Calculated properties

Within DFT-r2SCAN, orthorhombic ordered Sn0.5Ge0.5O2 in Pmn2_1 (-3% biaxial strain parallel to (010)) is found to have a calculated band gap Eg of 1.83 eV. A 2D sheet of Sb2OS2 (+4.8% in-plane uniaxial strain perpendicular to the shortest lattice vector) was studied in DFT-HSE06, where its calculated band gap Eg equals 2.82 eV. orthorhombic ordered SnS0.25Se0.75 in Pmmm was studied in vdW-DF-C09, where its calculated band gap Eg equals 0.00 eV. When SnS0.25Se0.75 (alloy, Pnma) is measured, the band gap is 0.94 eV (300 K). Rb2PdF6 in Fm-3m (-3% biaxial strain in the (001) plane, other dimensions held) was studied in HSE06@PBE, where its calculated band gap Eg equals 4.40 eV. Within DFT (LDA), tetragonal TiVO4 in I-4m2 (-2% biaxial strain parallel to (110)) is found to have a calculated band gap Eg of 0.00 eV. w-BN was studied in PBE0@PBE, where its calculated band gap Eg equals 7.24 eV. As measured, BN (hexagonal, P63/mmc) has a band gap of 6.4 eV (approximate). PtNi3Si4 in Pm (+2.4% biaxial strain in the (010) plane) was studied in DFT-PBE, where its calculated band gap Eg equals 0.00 eV. Within HSE06@PBE, monoclinic ordered Ge0.25Si0.75O2 in C2 (-2.25% biaxial strain parallel to (001)) is found to have a calculated band gap Eg of 6.63 eV.